Q: What does DFT (PBE) give for the magnesium chromium oxide MgCr2O7 [I41]?
A: The volume is 36.6 Å3/atom.

Q: What does rev-vdW-DF2 give for YThTeBr5 [Pm]?
A: The density ρ is 5.78 g cm⁻³.

Q: What does r2SCAN meta-GGA give for intermetallic Li9Sm3Hg4 [C2] (remark: 4f moments left out)?
A: The magnetic moment per atom is 0.00 μ_B/atom.

Q: What does r2SCAN meta-GGA give for Mg2MnH7 [Cmcm]?
A: The formation energy is -0.21 eV per atom.

Task: estimate the r2SCAN meta-GGA result for the praseodymium copper gallium oxide Pr2CuGaO6 [P21/c].
Answer: density ρ 7.29 g cm⁻³ and decomposition energy ΔEd (compound minus competing phases) 35 meV per atom

Q: What does DFT (PBEsol) give for intermetallic Sm5CuBi3 [P63/mcm]?
A: The Eg (PBEsol, f bands excluded, Hubbard-I valence) is 0.0 eV.

Q: What does HSE06 hybrid DFT give for Te11Cl2 [C2]?
A: The computed Eg is 1.08 eV.

Q: What does derived from a Pourbaix diagram (r2SCAN+U, with tabulated energies of ions and oxides) give for ilmenite-type NiMnO3?
A: The maximum Pourbaix decomposition energy per Ni atom at pH 0 from 1.23 to 1.8 V is 1.48 eV.

Q: What does r2SCAN meta-GGA give for O3-NaFeO2?
A: The volume is 10.5 Å3/atom.
Experiment gives NaFeO2 (Pna21) a volume of 13.60 Å³/atom (diffraction).

Q: What does DFT (PBE) give for the cerium cobalt phosphide Ce3Co7P5 [I-4m2]?
A: The formation energy is -0.92 eV per atom.

Q: What does r2SCAN+U give for the barium manganese tantalum oxide Ba4MnTaO8 [Cmmm]?
A: The maximum on-site magnetic moment is 3.39 μB, the magnetic polarization J is 0.00 T and the FM stabilisation energy against the most favourable competing order is -2 meV per magnetic atom.

Q: What does r2SCAN meta-GGA give for AlRhSe3 [Pna21]?
A: The formation energy is -0.69 eV per atom.